Calculated properties

When O incorporated on the N sublattice (next to 4 Al and 2 Sc) in ordered Sc0.6Al0.4N [No. 139] (10% O substitution) is calculated with PBEsol, the calculated max. energy gap near E_F is 0.388 eV and the calculated energy gap between occupied and unoccupied states is 0.000 eV. We ran PBEsol on the (001) surface of C49 TiSi2 [Cmcm] (8.9 Å film) (remark: doubtful: it includes the strain energy of another functional's geometry) and found that its surface energy γ is 1.86 J m-2. When a neutral Al-on-P antisite (site 6 of 10) in Al2In2GaP5 [Pm] (40-atom cell, from the pure elements) is calculated with SevenNet-0+D3(BJ) (machine-learned potential), the formation energy E_f is 2.47 eV. When the B1 ScN(001) surface (8.9-Å-thick slab) is calculated with PBEsol, the electron work function is 3.55 eV. When the Al1 O6 Sc1 Y2(11-20) surface [No. 187] (3.5-Å-thick slab) is calculated with PBE, the valence band maximum below the vacuum level is 5.91 eV. We ran rev-vdW-DF2 on P substituting for Se (site 1 of 4) in W2MoReSe8 [Pmm2] (1 in 16) (remark: doubtful: the cells may differ in a second way, such as a distortion that only some of them made, so their differences needn't come from the stated change) and found that its ΔE_sub is 0.66 eV. We ran PBE+D3 on the Cd2 Hg1 S2 Se1(11-20) surface [No. 156] (4.2-Å-thick slab) (remark: doubtful: it includes the strain energy of another functional's geometry) and found that its surface energy γ is 0.39 J m-2. We ran PBEsol on Sn incorporated on the P sublattice in Hg1 Na4 P2 [No. 166] (1 out of 8) and found that its ΔE_sub is 1.36 eV. We ran SevenNet-l3i5 (machine-learned potential) on ordered Mg0.75Cd0.25F2 [No. 10] and found that its cell volume per atom is 12.5 Å3/atom. We ran optB88-vdW on B4 Cd1 Sn1 [No. 47] and found that its D(E) averaged from about 0.4 eV below to about 0.4 eV above E_F is 0.285 states/eV per atom. We ran PBEsol on a neutral In vacancy in InAlAsSb [R3m] (28-atom cell, from the pure elements) and found that its formation energy E_f is 3.29 eV. When the As2 Ca1 Cd2(11-20) surface [No. 164] (4.5-Å-thick slab) is calculated with MS2 (remark: doubtful: it includes the strain energy of another functional's geometry), the surface energy γ is 0.65 J m-2. We ran PBEsol on a neutral native Al interstitial in Al3 Ga3 N5 P1 [No. 156] (36-atom supercell) and found that its D(E) averaged from about 0.4 eV below to about 0.4 eV above E_F is 0.107 states/eV per atom. We ran PET-OMat-S (machine-learned potential) on the (110) surface of MoGeSi [I4mm] (9.2 Å film) and found that its surface energy γ is 1.68 J m-2. We ran PBEsol on Al1 As3 Ga1 In2 P1 [No. 8] and found that its density ρ is 4.906 g/cm^3, its mean nearest-neighbor separation is 2.453 Å, its lattice constant a is 13.64 Å, its lattice parameter b is 4.118 Å, its length of lattice vector c is 7.122 Å and its lattice parameter β (conventional cell) is 99.89 degrees. When Ge1 S1 Se1 [No. 156] is calculated with LDA, the D(E) averaged from about 0.4 eV below to about 0.4 eV above E_F is 0.229 states/eV per atom. We ran PBEsol on Cd1 Cl4 Na2 [No. 55] and found that its calculated max. energy gap near E_F is 3.633 eV and its calculated energy gap between occupied and unoccupied states is 3.633 eV. Experiment gives Al1 Ga1 O3 (alloy, R-3c) a band gap of 6.45 eV (film, XPS energy-loss onset). When Al1 Ga1 O3 [No. 1] is calculated with PBEsol+D3, the calculated max. energy gap near E_F is 3.108 eV and the calculated energy gap between occupied and unoccupied states is 3.108 eV. In the lab, Hf1 O4 Si1 (hafnon (zircon type), I41/amd) shows a density of 6.97 g/cm³. When Hf1 O4 Si1 [No. 5] is calculated with PBE, the density ρ is 3.683 g/cm^3, the mean nearest-neighbor separation is 1.757 Å, the lattice constant a is 9.245 Å, the lattice parameter b is 5.368 Å, the length of lattice vector c is 9.838 Å and the lattice parameter β (conventional cell) is 91.88 degrees. We ran r2SCAN on Ge1 O8 Si2 Sn1 [No. 71] (remark: doubtful: it includes the strain energy of another functional's geometry) and found that its formation energy from the elements is -2.30 eV atom⁻¹. We ran PET-OMat-S (machine-learned potential) on a neutral In vacancy (site 1 of 3) in In3AlN4 [R3m] (32-atom cell, from the pure elements) and found that its formation energy E_f is 5.85 eV. We ran PBE on Ga1 Mg1 O4 Sc1 [No. 160] and found that its electron effective mass m* is 0.41 m₀. We ran PBEsol on HfSnSi2O8 [Fmm2] and found that its formation energy from the elements is -2.55 eV atom⁻¹. When the C2 Si1 W1(11-20) surface [No. 160] (6.2-Å-thick slab) is calculated with WC, the EA is 4.55 eV.